CaTl2In in P4/mmm, wavelength: 633, thickness: 10 / PBEsol, from the optical spectrum / plasma energy of the free electrons: 7.66 eV
Li4ScF7 in F-43m / r2SCAN / shear modulus: 17 GPa / Young's modulus: 47 GPa
Y2CI in P63/mmc / r2SCAN / formation energy: -0.94 eV per atom
BaAu in Fm-3m / r2SCAN / magnetic moment: 0.00 μB per atom
copper chromium disulfide in R3m / HSE06 / calculated band gap: 1.54 eV; vs measured: CuCrS2 (R3m): band gap = 0.83 eV (nanostructure, UV-vis-NIR absorption)
Zr2N2ICl in C2/m / HSE06 with spin-orbit coupling / excess of the least direct gap over the band gap by HSE06 with spin-orbit coupling: 0.82 eV / narrowing of HSE06's band gap by spin-orbit coupling: 0.10 eV
CsRb(N3)2 in P4/m / r2SCAN / shear modulus: 7 GPa / Young's modulus: 18 GPa
MoBeB4 in P-6m2 / r2SCAN / magnetic moment: 0.00 μB per atom